Computed values

At the r²SCAN level, WMoGeSi3 (Cmcm) shows a mean atomic volume of 13.8 Å^3/atom.

At the LDA level, MgGaAlSe2S2 (No. 5) shows a mean atomic volume of 22.5 Å^3/atom.

At the GGA-PBEsol level, Pb4SnS5 (I4/m) shows a mean atomic volume of 25.3 Å^3/atom.

According to HSE, Cs4F3Br (No. 47) has a mean atomic volume of 34.0 Å^3/atom.

At the MACE-MPA-0 (machine-learned potential) level, PdCuZnAl intermetallic (No. 99) shows a mean atomic volume of 13.8 Å^3/atom.

At the r²SCAN level, Au8Al intermetallic (No. 139) shows a mean atomic volume of 17.2 Å^3/atom.

At the GGA-PBEsol level, Sc5Sb4Se (No. 87) shows a mean atomic volume of 23.5 Å^3/atom.

At the SevenNet-l3i5 (machine-learned potential) level, Pr2S2Te (No. 139) shows a mean atomic volume of 29.0 Å^3/atom.

According to AM05, MgTl2SiTe2Se2 (C2) has a mean atomic volume of 29.4 Å^3/atom.

At the MACE-MPA-0 (machine-learned potential) level, Ca8Mg5Zn (Cmmm) shows a mean atomic volume of 32.2 Å^3/atom.

According to GGA-PBEsol, SrCaIrRh3 intermetallic (No. 160) has a mean atomic volume of 18.0 Å^3/atom.

At the PET-OMat-S (machine-learned potential) level, MgY4Zn2Al intermetallic (No. 166) shows a mean atomic volume of 24.2 Å^3/atom.

According to SG4, body-centered cubic Mo has a mean atomic volume of 15.4 Å^3/atom. In the lab, it shows a volume of 15.57 Å³/atom (diffraction).

At the HSE06+D3 level, ScPS4 (No. 2) shows a mean atomic volume of 22.5 Å^3/atom.

According to LDA, Cs2AlH4F (No. 123) has a mean atomic volume of 17.9 Å^3/atom.

At the HSE level, NaGaO2 (Pna21) shows a mean atomic volume of 13.2 Å^3/atom. As measured, it has a volume of 13.12 Å³/atom (diffraction).

According to GGA-PBEsol, LaRhSb2 (lanthanum rhodium antimonide) (No. 129) has a mean atomic volume of 24.2 Å^3/atom.

According to GGA-PBEsol, CaAg2GeS4 (No. 23) has a mean atomic volume of 21.0 Å^3/atom.

According to GGA-PBEsol, InCu3Ni2Sn2 (C2/m) has a mean atomic volume of 15.0 Å^3/atom.

According to r²SCAN+rVV10, NiV2O6 (nickel vanadium oxide) (No. 38) has a mean atomic volume of 14.0 Å^3/atom. When NiV2O6 (P-1) is measured, the volume is 10.88 Å³/atom (diffraction).

At the rev-vdW-DF2 level, Al2S2Te (C2/m) shows a mean atomic volume of 23.4 Å^3/atom.

At the r²SCAN level, β-Ga2Se3 (Cc) shows a mean atomic volume of 25.1 Å^3/atom. Experiment gives it a volume of 24.56 Å³/atom (diffraction).

At the r²SCAN+rVV10 level, LiH4PCO3 (No. 14) shows a mean atomic volume of 9.7 Å^3/atom. As measured, it has a volume of 9.95 Å³/atom (85 K, diffraction).

According to rVV10, Ni5AlSe2 (nickel aluminum selenide) (No. 139) has a mean atomic volume of 15.0 Å^3/atom.

At the r²SCAN level, CoPt2Al4 intermetallic (No. 12) shows a mean atomic volume of 14.6 Å^3/atom.

According to GGA-PBEsol, Ta3Mn intermetallic (No. 123) has a mean atomic volume of 15.8 Å^3/atom.

At the PET-OMat-S (machine-learned potential) level, ZrTiCo2Ni12 (I4/mmm) shows a mean atomic volume of 11.6 Å^3/atom.

At the HSE level, Bi4P3Se (No. 6) shows a mean atomic volume of 26.4 Å^3/atom.

At the r²SCAN level, FrRbK2Br2Cl2 (P2/m) shows a mean atomic volume of 38.5 Å^3/atom.

At the rev-vdW-DF2 level, BSe (No. 166) shows a mean atomic volume of 16.3 Å^3/atom.

At the r²SCAN level, Ru3Co3CuNi intermetallic (No. 25) (remark: doubtful) shows a mean atomic volume of 12.1 Å^3/atom.

At the PET-OMat-S (machine-learned potential) level, SnGe3S2Te2 (No. 8) shows a mean atomic volume of 25.9 Å^3/atom.